{"compound": "NiAs-type RhTe", "method": "DFT-PBEsol", "crystal density [g/cc]": 9.828, "mean distance to the closest neighbouring atom [Å]": 2.704, "a-axis length [Å]": 4.006, "lattice constant c [Å]": 5.606, "⟨d_NN⟩ (Rh site, 8-fold coordination) [Å]": 2.729, "experimental value": "a = 3.99 Å (NiAs type)"}
{"compound": "zinc-blende ZnS", "space_group": "F-43m, no. 216", "system": "+2% isotropic strain within the (001) plane", "method": "DFT-PBEsol", "atomic volume [Å³ per atom]": 19.4, "experimental value": "unstrained ZnS (F-43m): volume = 19.84 Å³/atom (diffraction)"}
{"compound": "hexagonal Ge1 Lu1 Pd1", "space_group": "P6_3mc, no. 186", "method": "MACE-MPA-0 (machine-learned potential)", "wavenumber of the lowest-lying optical phonon at the Brillouin zone centre (negative if imaginary) [cm^-1]": 83.67}
{"compound": "rhombohedral Sb", "space_group": "R-3m", "system": "at 0.5 GPa", "method": "DFT-PBEsol", "bulk modulus B [GPa]": 47, "experimental value": "Sb (rhombohedral, R-3m) at ambient pressure: bulk modulus = 38.2 GPa"}
{"compound": "HfNbSi", "space_group": "P3m1", "system": "on the lattice of HfMoSi", "method": "DFT-PBE", "density of electronic states g(E) within roughly 0.2 eV on either side of the Fermi level [states/eV per atom]": 0.600, "average band velocity magnitude at E_F [10⁵ m/s]": 4.568}
{"compound": "tetragonal Ge1 Hf2", "space_group": "I4/mcm, no. 140", "system": "+1.2% isotropic strain within the (001) plane", "method": "DFT (r2SCAN)", "strain energy per atom [meV/atom]": 5.206, "mean in-plane stress σ_∥ (positive = tensile) [GPa]": 3.605}
{"compound": "rock-salt TaC", "space_group": "Fm-3m", "system": "at 16 GPa", "method": "DFT-PBEsol", "total EPC strength λ": 0.670, "electron mean free path at 300 K [nm]": 5.799, "experimental value": "TaC (Fm-3m) at ambient pressure: electron–phonon coupling constant = 0.62"}
{"compound": "tetragonal B1 Mn2", "space_group": "I4/mcm, no. 140", "method": "PET-OMAD-S (machine-learned potential)", "bulk modulus B [GPa]": 305}
{"compound": "cubic Cu1 Rh3", "space_group": "Pm-3m, no. 221", "method": "rSCAN", "remark": "doubtful", "density of electronic states g(E) within roughly 0.4 eV on either side of the Fermi level [states/eV per atom]": 1.390}
{"compound": "tetragonal ordered AlAs0.5Sb0.5", "space_group": "P-4m2, no. 115", "system": "+1.5% biaxial strain in (001), no Poisson relaxation", "method": "PBE+D3(BJ)", "average electron effective mass [m_0]": 0.11}
{"compound": "cubic KTaO3", "system": "-2.4% isotropic strain within the (001) plane", "method": "HSE06@PBE", "calculated electronic band gap [eV]": 3.98, "experimental value": "unstrained KTaO3 (Pm-3m): band gap = 3.4 eV"}
{"compound": "rock-salt ZrN", "space_group": "Fm-3m, no. 225", "method": "DFT-PBE", "atomic volume [Å³ per atom]": 12.1, "experimental value": "volume = 11.99 Å³/atom (diffraction)"}
{"compound": "cubic Ag2 Ga1 Sc1", "space_group": "Fm-3m, no. 225", "method": "DFT-PBEsol", "atomic volume [Å³ per atom]": 17.1}
{"compound": "half-Heusler ScPdSb", "method": "r2SCAN0", "calculated electronic band gap [eV]": 1.17, "experimental value": "band gap = 0.23 eV"}
{"compound": "hexagonal La2O2S", "system": "+4.5% isotropic strain within the (0001) plane", "method": "PET-OMAD-S+D3(BJ) (machine-learned potential)", "strain energy per atom [meV/atom]": 38.92, "mean in-plane stress σ_∥ (positive = tensile) [GPa]": 5.489}
{"compound": "ZnO", "space_group": "F-43m", "method": "PBE0@PBE", "calculated minimum vertical band gap [eV]": 3.174, "experimental value": "band gap = 3.27 eV (zinc blende)"}
{"compound": "Cs2AgSbCl6 double perovskite", "space_group": "Fm-3m, no. 225", "system": "+1.2% isotropic strain within the (111) plane", "method": "DFT (r2SCAN)", "harmonic average of the effective mass of holes over crystal directions [m_0]": 0.415, "strain energy per atom [meV/atom]": 0.890, "mean in-plane stress σ_∥ (positive = tensile) [GPa]": 0.468}
{"compound": "zinc-blende BP", "space_group": "F-43m, no. 216", "method": "WC", "calculated minimum vertical band gap [eV]": 3.406, "experimental value": "BP (F-43m): smallest direct gap = 4.25 eV (film, photo- and electroreflectance)"}
{"compound": "rock-salt LaS", "space_group": "Fm-3m, no. 225", "system": "+2% isotropic strain within the (001) plane", "method": "DFT (r2SCAN)", "ρ(300 K) [μΩ-cm]": 20.3, "experimental value": "unstrained LaS (cubic, Fm-3m): resistivity = 25 μΩ cm"}
{"compound": "trigonal Al1 B1 N2", "space_group": "P3m1, no. 156", "method": "RPBE", "atomic volume [Å³ per atom]": 8.5}
{"compound": "NaZnSb", "space_group": "P4/nmm", "method": "PET-OMAD-S (machine-learned potential)", "atomic volume [Å³ per atom]": 23.8, "experimental value": "volume = 24.61 Å³/atom (diffraction)"}
{"compound": "beta-cristobalite SiO2", "space_group": "I-42d, no. 122", "system": "-1.5% isotropic strain within the (001) plane", "method": "DFT-PBEsol", "polycrystalline shear wave velocity [km/s]": 3.605, "Debye temperature derived from elastic moduli [K]": 477.0, "experimental value": "unstrained SiO2 (amorphous, vitreous silica): transverse speed of sound = 3750 m/s, or 3.75 km/s (ultrasonics); unstrained SiO2 (quartz, P3121): Debye temperature = 586 K (single crystal)"}
{"compound": "beta-Li3Sb", "system": "ε_[110] = +0.8%, uniaxial", "method": "PBEsol+D3", "average electron effective mass [m_0]": 0.36}
{"compound": "hexagonal O1 Rb1", "space_group": "P6_3/mmc, no. 194", "method": "HSE06@PBE", "calculated minimum vertical band gap [eV]": 4.240}